Simulation summary

With DFT (PBE), we obtain for RuPd2NiGe2 (space group P-4m2) an E_f of -0.3 eV per atom.

Calculations on Mg6S2Se3Te (space group Pm) with DFT-LDA (remark: doubtful: it includes the strain energy of another functional's geometry) yield an E_f of -1.2 eV per atom.

Calculations on ordered GeSe0.5S1.5 (space group P1) with r2SCAN meta-GGA (remark: doubtful: it includes the strain energy of another functional's geometry) yield an E_f of -0.4 eV per atom.

With WC, we obtain for α-Si3N4 (space group P31c) (remark: doubtful: it includes the strain energy of another functional's geometry) an E_f of -1.4 eV per atom. In experiments on it, the formation enthalpy is -828.7 kJ/mol (powder, 298.15 K, fluorine combustion calorimetry).

Calculations on ZrTe2 (space group P-3m1) with DFT-LDA (remark: doubtful: it includes the strain energy of another functional's geometry) yield an E_f of -0.9 eV per atom. Experimentally, it has a formation enthalpy of -294.1 kJ/mol (powder, 298.15 K, fluorine combustion calorimetry).

Calculations on ordered TlGaSeTe0.5S0.5 (space group Fmm2) with PET-OMAD-S (machine-learned potential) yield an E_f of -0.5 eV per atom.

With DFT-LDA, we obtain for a sheet of Mo3S4Se2 (space group Cm) (1 layer) (remark: doubtful: it includes the strain energy of another functional's geometry) an E_f of -0.9 eV per atom.

Calculations on BaPbSr2Sn4O12 (space group P4/mmm) with MS2 (remark: doubtful: it includes the strain energy of another functional's geometry) yield an E_f of -2.2 eV per atom.